Computed values

Calculations on La3YSc4Sb4 (I4mm, No. 107) (+5.4% shear deformation between [001] and [100]) with rev-vdW-DF2 yield a density of states within about 0.4 eV of the Fermi level of 1.183 states/eV per atom.
Calculations on AgHg2InS4 (I-42m, No. 121) (+1% axial strain in the [001] direction) with PBEsol yield a volume of 24.6 Å³ per atom.
Calculations on Sc3InN4 (I4/mmm, No. 139) (-2% axial strain in the [001] direction) with r2SCAN0 yield a calculated band gap of 2.64 eV.
With MACE-MPA-0 (machine-learned potential), we obtain for K2AgAuTe2 (P-6m2, No. 187) an elastic constant C44 of 7.08 GPa, a Poisson's ratio (Hill average) of 0.279, a longitudinal speed of sound in a polycrystal of 2.736 km/s, a transverse speed of sound in a polycrystal of 1.514 km/s and an elastic Debye temperature of 155.9 K.
Calculations on Nb5Mo3 (P4/mmm, No. 123) (at a pressure of 1.5 GPa) with r2SCAN yield a lattice constant a of 3.225 Å, a lattice constant c of 12.98 Å, a density of 9.258 g/cm³, a mean distance to the nearest neighbour of 2.767 Å, a shortest distance from Mo to its first shell of neighbours of 2.756 Å and a longest distance from Mo to its first shell of neighbours of 2.796 Å.
Calculations on Co2CuAl5 (Pm, No. 6) with PBEsol yield an energy of formation of -0.27 eV per atom.
With r2SCAN, we obtain for PbGe4S2Se3 (R3m, No. 160) (remark: doubtful) a hole mass (harmonic mean over directions) of 0.401 m_e.
Calculations on Hf2ZrTaTi8 (C2/m, No. 12) with SevenNet-l3i5 (machine-learned potential) yield a shear modulus (Hill average) of 19.35 GPa, a Young's modulus (Hill average) of 54.90 GPa, a highest zone-centre vibration of the computed cell of 183.2 cm⁻¹, an energy of mixing from HfZrTi4 and HfTaTi4 in the Immm structure of 6.172 meV/atom, a Poisson's ratio (Hill average) of 0.418 and a longitudinal speed of sound in a polycrystal of 4.297 km/s.
Calculations on W2Al2S5O3 (P1, No. 1) with HSE06 yield an energy of formation of -1.19 eV per atom.
Calculations on WRh (P4/nmm, No. 129) with r2SCAN yield a volume of 14.8 Å³ per atom.
With PBEsol, we obtain for CsYTe2 (P-3m1, No. 164) a mean electron mass of 0.44 electron masses.
With HSE06, we obtain for CuZn2AlTe4 (I-42m, No. 121) a calculated smallest direct gap of 2.192 eV.
Calculations on Ru7Pt (Fmm2, No. 42) with MACE-MPA-0 (machine-learned potential) yield a lowest optical phonon at the zone centre (negative if imaginary) of 112.9 cm⁻¹.
Calculations on HgGa4Sb4Te (R3m, No. 160) with PET-OMat-S (machine-learned potential) yield an energy of formation of -0.14 eV per atom.
Calculations on Mg3Cd2HgS6 (P3m1) with PBEsol yield a lowest optical phonon at the zone centre (negative if imaginary) of 24.66 cm⁻¹.
With PBEsol, we obtain for Cd6PbTe7 (R3m, No. 160) an energy of formation of -0.33 eV per atom.
Calculations on CaAlGaSe4 (Ama2) with PBEsol yield a volume of 24.4 Å³ per atom.
With r2SCAN+D3(BJ), we obtain for Ba2IrCu (R3m) a density of states within about 0.2 eV of the Fermi level of 0.466 states/eV per atom.
With r2SCAN, we obtain for Na2Ag2Al (Immm, No. 71) (remark: without LO-TO splitting) a top optical phonon of 298 cm⁻¹.
With PET-OMat-S (machine-learned potential), we obtain for La2AgCu (Amm2) a lowest optical phonon at the zone centre (negative if imaginary) of 69.01 cm⁻¹.
Calculations on Cd3ZnS3Te (Pm, No. 6) (ε_biax = -1% in the (010) plane) with LDA yield a volume of 24.8 Å³ per atom.
In experiments on unstrained TiCr2 (P63/mmc), the volume is 14.05 Å³/atom (diffraction). Calculations on C15 TiCr2 (ε_biax = -1.5% in the (001) plane) with HSE06 yield a volume of 12.8 Å³ per atom.
Calculations on thallium(I) iodate (R3m, No. 160) with PET-OMAD-S (machine-learned potential) yield a volume of 17.5 Å³ per atom.
Calculations on ZrGeSb (P4/nmm, No. 129) (-1% axial strain in the [001] direction) with r2SCAN yield a lattice constant a of 3.833 Å, a lattice constant c of 8.609 Å, a density of 7.501 g/cm³, a mean distance to the nearest neighbour of 2.850 Å, a shortest distance from Ge to its first shell of neighbours of 2.710 Å and a longest distance from Ge to its first shell of neighbours of 2.881 Å.